First-principles data

NbTiBa2O6 (P4/mmm, No. 123) (-2% biaxial strain parallel to (001)) was studied in PBE, where its a-axis lattice constant equals 3.995 angstrom, its lattice parameter c equals 8.259 angstrom, its density ρ equals 6.444 g/cm³, its mean nearest-neighbour distance equals 2.173 angstrom and its strain perpendicular to the (001) plane equals 1.408 %.

Al2SbAs (P-4m2, No. 115) was studied in PBEsol (remark: without LO-TO splitting), where its top zone-centre optical mode equals 353 1/cm.

Within LDA, Ag2BaS2 (P-3m1, No. 164) is found to have a formation energy per atom of -1.07 eV/atom.

Within PBE, Al2YLuO6 (R32, No. 155) is found to have an atomic volume of 10.2 Å³/atom.

Within PBEsol, Al2V3Ti3C4 (P3m1, No. 156) is found to have a formation energy per atom of -0.72 eV/atom.

Within PBE+U, Mn2Ag3Na11O9 (P3, No. 143) is found to have an atomic volume of 15.0 Å³/atom.

Within HSE06@PBE, chalcopyrite BeSiN2 (I-42d) (-1.6% uniaxial strain along [001]) is found to have a calculated minimum direct band gap of 4.699 eV.

Hg3S2Se (I-4m2, No. 119) was studied in LDA (remark: doubtful), where its c44 equals 22.08 GPa, its isotropic Poisson ratio (VRH) equals 0.394, its speed of sound (longitudinal, polycrystalline) equals 3.229 km/s, its vt (polycrystal) equals 1.351 km/s and its Debye temperature derived from elastic moduli equals 153.7 K.

Within PBEsol, a sheet of InS (indium monosulfide) (lattice parameters set to InSe values) is found to have an ionization energy of 5.72 eV.

In2Ga2As3Bi (P3m1, No. 156) was studied in PBEsol, where its calculated bandgap equals 0.00 eV.

A sheet of Sn2SSe3 was studied in r2SCAN (remark: doubtful), where its electron affinity χ equals 5.21 eV.

Measurements on ZrO2 (monoclinic (baddeleyite), P21/c) find a = 5.145, b = 5.208 Å (on the paper's own axes). Measurements on ZrO2 (monoclinic, P21/c) at ambient pressure find a density of 5.7 g/cm³. monoclinic ZrO2 (P21/c) (at 7.5 GPa) was studied in PBEsol, where its a-axis lattice constant equals 5.020 angstrom, its b equals 5.216 angstrom, its lattice parameter c equals 5.125 angstrom, its density ρ equals 6.161 g/cm³, its mean nearest-neighbour distance equals 2.056 angstrom and its average nearest-neighbor distance at the 7-coordinate Zr site equals 2.133 angstrom.

When ZnCO3 (R-3c) is measured, the volume is 9.39 Å³/atom (diffraction). Within MACE-MPA-0 (machine-learned potential), smithsonite (zinc carbonate) is found to have an atomic volume of 9.9 Å³/atom.

Within r2SCAN, Sr2HfRuO6 (P4/mbm) (+2% biaxial strain in the (001) plane, other dimensions held) is found to have a mean nearest-neighbour distance of 2.154 angstrom, a shortest bond length from Ru to its first coordination sphere of 2.013 angstrom and a longest Ru bond length in the first coordination shell of 2.019 angstrom.

Ge8Se3Te5 (Cm, No. 8) was studied in r2SCAN, where its shortest bond length from Se to its first coordination sphere equals 2.597 angstrom and its longest Se bond length in the first coordination shell equals 3.285 angstrom.

When unstrained InP (F-43m) is measured, the volume is 25.41 Å³/atom (diffraction). Within Vashishta (force field), zinc-blende indium(III) phosphide (F-43m, No. 216) (-1% biaxial strain parallel to (001)) is found to have an atomic volume of 25.0 Å³/atom.

SrBa2O3 (P-3m1, No. 164) (at p = 1 GPa) was studied in HSE06@PBE, where its calculated minimum direct band gap equals 3.944 eV.

Experimentally, TaO2 (I41/a) has a volume of 11.31 Å³/atom (diffraction). rutile TaO2 (P42/mnm) was studied in RPBE, where its atomic volume equals 12.2 Å³/atom.

Within PET-OMAD-S (machine-learned potential), Sn3GeSi8 (Cm) is found to have a formation energy per atom of 0.11 eV/atom.

Within SevenNet-0 (machine-learned potential), Ni4Pt3CoSi8 (Cm, No. 8) is found to have a lowest optical phonon frequency at Γ (imaginary shown as negative) of 51.51 1/cm.

Within PET-OMat-S (machine-learned potential), Sn2SSe (R-3m, No. 166) (-1% biaxial strain parallel to (11-20)) is found to have an atomic volume of 26.1 Å³/atom.

alpha-MnTe (P63/mmc) (-1.5% uniaxial strain along [0001]) was studied in PBE, where its mean ε_trans equals 0.465 %.

Within MACE-MPA-0 (machine-learned potential), TlGaPAs (Pmm2) (+1.5% biaxial strain in the (001) plane) (remark: without LO-TO splitting) is found to have a top zone-centre optical mode of 275 1/cm.

Within rev-vdW-DF2, LaCaC12 (P4/mmm, No. 123) (lattice parameters set to SrLaC12 values) is found to have a mean nearest-neighbour distance of 1.549 angstrom and an average nearest-neighbor distance at the 16-coordinate Ca site of 2.817 angstrom.

Ge2SbGaTe5 (P3m1, No. 156) was studied in r2SCAN, where its density of electronic states g(E) within roughly 0.2 eV on either side of the Fermi level equals 0.224 states/eV per atom.

Ag3NbS4 (P-43m) was studied in r2SCAN, where its isotropic Poisson ratio (VRH) equals 0.297, its speed of sound (longitudinal, polycrystalline) equals 3.150 km/s, its vt (polycrystal) equals 1.694 km/s and its Debye temperature derived from elastic moduli equals 186.3 K.

Within WC, Ag (Im-3m) is found to have a Fermi-surface average of vF of 13.57 10⁵ m/s.

AlBiO3 (R3m, No. 160) (at p = 7.5 GPa) was studied in PBEsol, where its atomic volume equals 10.6 Å³/atom.

Measurements on Li2MnO3 (C2/m) find a = 4.926, b = 8.512, c = 5.022 Å (monoclinic layered, powder XRD, on the paper's own axes). layered Li2MnO3 (C2/m) was studied in PBE+U, where its a-axis lattice constant equals 4.993 angstrom, its b equals 8.630 angstrom, its lattice parameter c equals 5.071 angstrom and its conventional-cell β equals 109.5 °.

Within PET-OMat-S (machine-learned potential), antiperovskite GaCr3N (+1% biaxial strain parallel to (001)) is found to have a strain energy per atom of 2.490 meV per atom and a mean in-plane normal stress in the tension-positive convention of 3.511 GPa.

Within PBEsol, Cd6S5Se (P3m1, No. 156) is found to have a me* of 0.10 m₀.

Within HSE06@PBE, InBN2 (P3m1) is found to have a calculated minimum direct band gap of 1.798 eV.